Calculated properties

According to PBEsol+D3(BJ), Na2InAlSe4 in I-4 (remark: doubtful: it relaxed to a cell whose proportions differ from the given one's by over 8%) has a volume of 25.7 Å³ per atom.
According to DFT (PBEsol), CrAl4 in Im-3m has a volume of 18.0 Å³ per atom.
At the MACE-MPA-0 (machine-learned potential) level, Al5As2Sb3 in R-3m shows a volume of 21.4 Å³ per atom.
Experiment gives NO2 (Im-3) at ambient pressure a volume of 12.94 Å³/atom (100 K, diffraction). At the PET-MAD-S 1.6+D3(BJ) (machine-learned potential) level, nitrogen(IV) oxide in Im-3 (external pressure of 2 GPa) shows a volume of 11.4 Å³ per atom.
According to DFT (LDA), PbGe4C in I-4m2 (external pressure of 3 GPa) has a volume of 19.3 Å³ per atom.
According to PET-OMat-S (machine-learned potential), MgZn5O6 in P-3m1 has a volume of 10.1 Å³ per atom.
At the SevenNet-0 (machine-learned potential) level, CoNiCd2 in P4/mmm (remark: doubtful: it relaxed to a cell whose proportions differ from the given one's by over 8%) shows a volume of 15.2 Å³ per atom.
At the vdW-DF-cx level, TlInZnSiTe4 in I222 shows a volume of 29.1 Å³ per atom.
According to PBEsol+D3(BJ), InSn in P-6m2 has a volume of 24.5 Å³ per atom.
According to PET-OMat-S (machine-learned potential), La2CoNi5Cu4 in Cmmm has a volume of 14.8 Å³ per atom.
At the SOGGA level, AlRuGa in Pmmm shows a volume of 16.4 Å³ per atom.
In experiments on Ge (Fd-3m), the volume is 22.64 Å³/atom (298 K, diffraction). According to GFN1-xTB (tight binding), diamond-cubic Ge in Fd-3m has a volume of 24.4 Å³ per atom.
According to AM05, BaSiSe3 in C2/m has a volume of 28.9 Å³ per atom.
At the PBEsol+D3 level, In4P3As in P3m1 (+1.6% uniaxial strain along [0001]) shows a volume of 26.2 Å³ per atom.
At the PET-OMAD-S (machine-learned potential) level, TaTi3CN in Imm2 shows a volume of 12.9 Å³ per atom.
According to r²SCAN+rVV10, SrPbO2 in P4mm has a volume of 17.5 Å³ per atom.
When TaRh3 (Pm-3m) is measured, the volume is 14.38 Å³/atom (diffraction). According to mBEEF, TaRh3 in R-3m has a volume of 14.1 Å³ per atom.
According to DFT (LDA), Na2MgHgF6 in R3 (+0.5% uniaxial strain along [1-100]) has a volume of 12.7 Å³ per atom.
At the MACE-MPA-0 (machine-learned potential) level, Co3Al in Fm-3m shows a volume of 11.5 Å³ per atom.
In the lab, NbSe2Br2 (P-1) shows a volume of 26.08 Å³/atom (diffraction). At the r²SCAN+D3(BJ) level, NbSe2Br2 in P-1 shows a volume of 26.1 Å³ per atom.
At the DFT (r2SCAN) level, quaternary Heusler MnCoNiSn (-1% isotropic strain within the (001) plane) shows a volume of 13.6 Å³ per atom.
According to hybrid DFT (HSE06), arsenopyrite-type FeAsTe (uniaxial strain ε = -3% along [010]) has a volume of 17.2 Å³ per atom.
According to mBEEF, LiGaSeS in I212121 has a volume of 21.6 Å³ per atom.
At the DFT (PBEsol) level, Sr2ZnTe2F2 in P-4m2 shows a volume of 23.3 Å³ per atom.
According to SevenNet-l3i5 (machine-learned potential), Ta2Ti3Mn in R-3m has a volume of 15.9 Å³ per atom.
According to PET-OMAD-S (machine-learned potential), AgIn4AlSe8 in P-42m has a volume of 27.3 Å³ per atom.
At the r²SCAN+rVV10 level, PdNiCu4 in P4/mmm shows a volume of 11.7 Å³ per atom.
According to DFT (LDA), Mg4Mn4SnSi2Ge in I4mm has a volume of 15.6 Å³ per atom.
According to BEEF-vdW, Cd5STe4 in I-4 has a volume of 34.8 Å³ per atom.
At the DFT (r2SCAN) level, Al2SbAs in P4/mmm shows a volume of 21.0 Å³ per atom.
According to DFT (r2SCAN), VTiSiGe3 in C2 has a volume of 14.6 Å³ per atom.
According to DFT (r2SCAN), Rb2Cs2ThO4 in C2/m has a volume of 24.5 Å³ per atom.